PBE+D3(BJ) gives ordered Sb2Se1.5Te1.5 (Pm) an average interlayer spacing of 9.698 Å.
PBE+D3(BJ) gives V(Te)^{0} in HfSeTe (P3m1) (27-site supercell, all Δμ = 0 relative to the elemental phases) a defect formation energy of 2.80 eV.
GFN1-xTB (tight binding) gives zinc blende GaP a G_VRH of 37.02 GPa, an E_VRH of 94.26 GPa, an elastic stiffness c11 of 104.3 GPa, an elastic stiffness c12 of 51.71 GPa, an elastic stiffness c44 of 46.52 GPa and a Poisson's ratio (Voigt–Reuss–Hill average) of 0.273. As measured, it has a shear modulus of 56 GPa (polycrystal, 298 K), a Young's modulus of 142 GPa, a C11 of 140.5 GPa (cubic), a C12 of 62 GPa (cubic), a C44 of 70.33 GPa (single crystal, 300 K) and a Poisson's ratio of 0.31 (single crystal).
hybrid DFT (HSE06) gives PdLi2H4 (101) (I4/mmm) (11.0 Å thick film) an ionisation energy of 6.28 eV.
HSE06@PBE predicts that ordered In0.5Al0.5P (11-20) (P3m1) (14.0 Å thick film) has a calculated minimum direct energy gap of 2.389 eV. As measured, In0.5Al0.5P (alloy, F-43m) has a smallest direct gap of 2.61 eV (film, 6e+17 carriers per cm³, p-type cladding layer in laser structure, photoreflectance).
DFT (LDA) gives V(S)^{0} (site 1 of 2) in Ge4S2SeTe (Pm) (32-site supercell, all Δμ = 0 relative to the elemental phases) (remark: doubtful: it includes the strain energy of another functional's geometry) a defect formation energy of 2.75 eV.
PBE+D3(BJ) predicts that a neutral Hf interstitial in HfO2 (P-3m1) (27-atom cell) (remark: doubtful: the moment doesn't fit the electron count, so bands are partly filled on this k-mesh) has a net spin magnetic moment per cell of 1.054 μB and a maximum local spin moment of 0.091 μB.
DFT-PBEsol gives AlInCu2O4 (C2/m) a mean atomic volume of 11.7 Å3/atom.
DFT (LDA) gives 2H-AlP (11-20) (5.8 Å thick film) an ionisation energy of 5.94 eV.
DFT (r2SCAN) gives Ti(V) in hexagonal VSi2 (doped with 11.1% titanium) a cell parameter a of 4.552 Å, a lattice parameter c of 6.350 Å, an average distance from the dopant site to its 10 nearest neighbors of 2.603 Å and a change in cell volume per atom of 1.217 %.
DFT-PBE gives NiCoFe (010) (Imm2) (8.8 Å thick film) (remark: doubtful: it includes the strain energy of another functional's geometry) a surface formation energy of 2.72 J/m^2.
DFT-PBE gives O(i)^{0} in NbC (P6_3/mmc) (Nb-rich case, periodic cell with 36 atoms) a defect formation energy of 1.18 eV.
DFT-PBEsol predicts that rock salt TaC (110) (Fm-3m) (6.3 Å thick film) has a surface formation energy of 3.64 J/m^2. In the lab, TaC (phase not stated) shows a mean surface energy of 1.29 J/m² (1373 K).
DFT-PBE gives NiAgAl2 (C2/m) a closest atom–atom distance of 2.532 Å.
PBE0@PBE predicts that ordered Sn0.75Si0.25C (P-43m) has a calculated widest band gap in the vicinity of the Fermi level of 3.046 eV and a calculated highest occupied to lowest unoccupied eigenvalue gap of 3.046 eV.
r²SCAN+rVV10 predicts that Zn(Ga) in SnGaCu6 (P-6m2) (site fraction 1/6) (remark: doubtful: it includes the strain energy of another functional's geometry) has a substitution energy E_sub of 0.15 eV.
DFT-PBE predicts that the (11-20) surface of ScInN2 (R-3m) (6.5 Å film) has an ionisation energy of 4.28 eV.
DFT (LDA) gives AlInO3 (11-20) (R3c) (10.3 Å thick film) (remark: doubtful: it includes the strain energy of another functional's geometry) a surface formation energy of 1.66 J/m^2.
DFT-PBEsol gives Pb4S2TeSe (Fmm2) a mean atomic volume of 28.8 Å3/atom.
hybrid DFT (HSE06) gives the (11-20) surface of GeSi3 (P3m1) (3.9 Å film, hydrogen-capped) an ionisation energy of 6.06 eV.
PET-OMat-S (machine-learned potential) predicts that Sn4Ni3 (001) (C2/m) (10.0 Å thick film) has a surface formation energy of 0.84 J/m^2.
r²SCAN+D3(BJ) predicts that Bi substituting for W in NbW2MoSe8 (P-6m2) (12.5% Bi) has a DOS near EF (about ±0.4 eV) of 0.300 states/eV per atom.
PET-OMat-S (machine-learned potential) gives AlGaAsSb (010) (Cm) (10.5 Å thick film) a surface formation energy of 0.47 J/m^2.
DFT-PBEsol predicts that AlGaO3 (R3) has a calculated bandgap of 3.89 eV. When AlGaO3 (alloy, R-3c) is measured, the band gap is 6.45 eV (film, XPS energy-loss onset).
vdW-DF-cx predicts that Zn2NiPt (110) (Pmmm) (4.3 Å thick film) (remark: doubtful: it includes the strain energy of another functional's geometry) has a surface formation energy of 2.07 J/m^2.
DFT (LDA) gives As(P)^{0} (site 3 of 5) in a sheet of Ge5SiAsP5 (36 atoms per supercell) (remark: doubtful) an E_vac − E_CBM of 4.43 eV.
PBE0@PBE predicts that alpha-HgS has a calculated widest band gap in the vicinity of the Fermi level of 2.641 eV and a calculated highest occupied to lowest unoccupied eigenvalue gap of 2.641 eV. Experiment gives it a band gap of 2.0 eV.
rev-vdW-DF2 predicts that Bi(Na)^{0} in Bi3Na (P6_3/mmc) (Bi-rich case, periodic cell with 24 atoms) (remark: doubtful: it includes the strain energy of another functional's geometry) has a defect formation energy of 1.04 eV.
DFT-PBE predicts that Cd2Hg2LuEu3 (P-4m2) has a maximum local spin moment of 6.617 μB and an energy relative to the composition-weighted average of Eu2HgCd and Lu2HgCd in their Fm-3m forms of 14.60 meV/atom.
PET-OMat-S+D3(BJ) (machine-learned potential) gives Al2GaSc2InN6 (Cm) an aggregate shear-wave velocity VS of 3.670 km/s and a Debye temperature derived from elastic moduli of 525.9 K.
DFT (LDA) gives rock salt TiN (001) (Fm-3m) (6.3 Å thick film) an electron work function of 3.17 eV. Experimentally, TiN (Fm-3m) has a work function of 4.7 eV.
HSE06@PBE predicts that AlGa2Li3O6 (100) (C2/m) (4.3 Å thick film) has an E_vac − E_CBM of 2.26 eV.